formula & space group & system & theory & remark & result & measured \\
\hline
Al2V2O7 & C2/c & neutral O vacancy (site 3 of 4), 44-atom cell, from the pure elements & r2SCAN meta-GGA & doubtful: it includes the strain energy of another functional's geometry & defect formation enthalpy ΔH$_{f}$ 5.12 eV & - \\
MgCd2S3 & P-3m1 & - & r2SCAN meta-GGA & - & E$_{f}$ -1.02 eV atom⁻¹ & - \\
chalcopyrite ZnSnN$_{2}$ & - & Se-on-N substitution (Se$_{N}$), 1 in 16 & r2SCAN meta-GGA & - & lattice parameter a 4.831 Å; c 9.692 Å; avg. dopant–NN distance (4 neighbors) 2.459 Å; atomic volume change ΔΩ/Ω$_{0}$ 4.903 % & - \\
W$_{2}$SeTe$_{3}$ & - & As-on-Te substitution (As$_{Te}$) (site 1 of 3) in a sheet, 1 in 18 & r2SCAN meta-GGA & doubtful & work function φ 4.81 eV & - \\
IrRh & R-3m & neutral vacancy on the Ir sublattice (V$_{Ir}$), 32-atom cell, Rh-rich & r²SCAN+D3(BJ)-ATM & doubtful & defect formation enthalpy ΔH$_{f}$ 1.77 eV & - \\
MgZn2O3 & P-3m1 & (10-10) surface, 10.4 Å film & r²SCAN+D3(BJ)-ATM & - & theoretical direct band gap 0.237 eV & MgZn2O3 (alloy, P63mc): band gap = 3.99 eV (film, optical transmission) \\
Mn2AuN & R-3m & - & r2SCAN meta-GGA & - & density of states within about 0.4 eV of the Fermi energy 0.523 states/eV per atom; spin polarization around the Fermi energy 15.65 %; maximum site-projected spin moment 3.591 Bohr magnetons & - \\
Sc$_{2}$ZrO & P6$_{3}$/mmc & - & HSE06 hybrid DFT & - & theoretical band gap E$_{g}$ 0.00 eV & - \\
Ti$_{2}$Co$_{2}$Pd & P4/mbm & (101) surface plane, 9.3 Å film & HSE06 hybrid DFT & - & theoretical band gap E$_{g}$ 0.00 eV & - \\
PuB$_{2}$C & R-3m & - & HSE06 hybrid DFT & - & net magnetization 1.18 μ_B/atom & - \\
PtZn$_{3}$ & I4/mmm & (100) surface plane, 5.6 Å film & HSE06 hybrid DFT & doubtful & density of states within about 0.2 eV of the Fermi energy 0.253 states/eV per atom & - \\
La$_{4}$PoTe$_{3}$ & Pm-3m & - & DFT-LDA & - & density of states within about 0.4 eV of the Fermi energy 0.574 states/eV per atom & - \\